When monoclinic F5Ta in C2/m, No. 12 is calculated with hybrid DFT (HSE06) (remark: without LO-TO splitting), the top optical phonon is 755 cm⁻¹. We ran DFT (r2SCAN) on BeGa2O4 in P21/m (remark: without LO-TO splitting) and found that its top optical phonon is 861 cm⁻¹. We ran r2SCAN+rVV10 on triclinic I2NbSe2 in P-1, No. 2 (remark: without LO-TO splitting) and found that its top optical phonon is 340 cm⁻¹. When YI3 in R-3 is calculated with r2SCAN+rVV10 (remark: without LO-TO splitting), the top optical phonon is 191 cm⁻¹. We ran DFT (r2SCAN) on tetragonal BaCl4Pb in I41/amd, No. 141 (remark: without LO-TO splitting) and found that its top optical phonon is 199 cm⁻¹. When monoclinic O5V2 in C2, No. 5 is calculated with DFT (r2SCAN) (remark: without LO-TO splitting), the top optical phonon is 1046 cm⁻¹. Experiment gives O5V2 (Pmmn) a highest zone-centre phonon of 992 cm⁻¹ (Raman spectroscopy). When monoclinic C2CaN2S2 in P21/c, No. 14 is calculated with r2SCAN+rVV10 (remark: without LO-TO splitting), the top optical phonon is 2126 cm⁻¹. When tetragonal LiMg2ScSi2 in P-4m2, No. 115 is calculated with r2SCAN+rVV10 (remark: without LO-TO splitting), the top optical phonon is 360 cm⁻¹. When Sc2(CN2)3 in C2/m is calculated with r2SCAN+D4 (remark: without LO-TO splitting), the top optical phonon is 2090 cm⁻¹. When monoclinic As2Mg6O21V4 in C2/m, No. 12 is calculated with DFT (r2SCAN) (remark: without LO-TO splitting), the top optical phonon is 1032 cm⁻¹. We ran DFT (r2SCAN) on rhombohedral CaCs4F6 in R-3m, No. 166 (remark: without LO-TO splitting) and found that its top optical phonon is 363 cm⁻¹. When AgCuSb2S4 in Pmn21 is calculated with r2SCAN+rVV10 (remark: without LO-TO splitting), the top optical phonon is 341 cm⁻¹. We ran DFT (r2SCAN) on olivine-type GeMg2Se4 (remark: without LO-TO splitting) and found that its top optical phonon is 319 cm⁻¹. We ran r2SCAN+rVV10 on BaSrTh2N4 in R-3m (remark: without LO-TO splitting) and found that its top optical phonon is 503 cm⁻¹. We ran hybrid DFT (HSE06) on rhombohedral LuNaO2 in R-3m, No. 166 (remark: without LO-TO splitting) and found that its top optical phonon is 509 cm⁻¹. We ran DFT (r2SCAN) on NaCdP in P4/nmm (remark: without LO-TO splitting) and found that its top optical phonon is 279 cm⁻¹. When RaZrS3 in Pm-3m is calculated with r2SCAN+rVV10 (remark: without LO-TO splitting), the top optical phonon is 321 cm⁻¹. When tetragonal AlCaO4Y in I4mm, No. 107 is calculated with DFT (r2SCAN) (remark: without LO-TO splitting), the top optical phonon is 810 cm⁻¹. When tetragonal CaCs2F4 in I4/mmm, No. 139 is calculated with DFT (r2SCAN) (remark: without LO-TO splitting), the top optical phonon is 392 cm⁻¹. When rhombohedral CsO7ScV2 in R3m, No. 160 is calculated with DFT (r2SCAN) (remark: without LO-TO splitting), the top optical phonon is 982 cm⁻¹. We ran DFT (r2SCAN) on tetragonal BeC4N4Se4Zn in P-4, No. 81 (remark: without LO-TO splitting) and found that its top optical phonon is 2219 cm⁻¹. We ran DFT (PBEsol) on orthorhombic N2O3Ti3 in Cmcm, No. 63 (remark: without LO-TO splitting) and found that its top optical phonon is 727 cm⁻¹. We ran DFT (r2SCAN) on (H3O)LiSeO4 in Cc (remark: without LO-TO splitting) and found that its top optical phonon is 2938 cm⁻¹. We ran DFT (r2SCAN) on CaHfF6 in Fm-3m (remark: without LO-TO splitting) and found that its top optical phonon is 641 cm⁻¹.